DFT (PBEsol) run on B1 MgS finished: calculated smallest direct gap = 3.699 eV
PET-OMAD-S (machine-learned potential) run on InBP2 [R3m] (remark: without LO-TO splitting) finished: highest zone-center phonon frequency = 707 cm-1
DFT (PBEsol) run on diamond (C), biaxially strained by -0.8% in the (001) plane finished: calculated smallest direct gap = 5.525 eV; vs lab value: unstrained C (diamond, Fd-3m): smallest direct gap = 7.3 eV (298 K)
PET-MAD-S 1.6 (machine-learned potential) run on alpha-quartz SiO2 [P3121], +2.4% uniaxial strain along [0001] finished: energy relative to the unstrained cell = 2.285 meV/atom, uniaxial stress, positive in tension = 2.412 GPa
AM05 run on MgGeN2 [No. 156], biaxially strained by -0.75% in the (0001) plane (remark: doubtful: the gap is so narrow that the bands may be crossed or inverted) finished: calculated smallest direct gap = 0.099 eV; vs lab value: MgGeN2 (Pna21): band gap = 4.28 eV (film, optical transmittance)
PET-OMat-S (machine-learned potential) run on B2NP [No. 156] finished: lowest optical phonon at the zone centre (negative if imaginary) = 269.0 cm⁻¹
BLYP run on Nb2Mo3 intermetallic [No. 166] finished: formation energy = -0.11 eV/atom
DFT (PBEsol) run on L12 Pt3In [Pm-3m] finished: volume = 15.9 Å³/atom; vs lab value: volume = 15.86 Å³/atom (diffraction)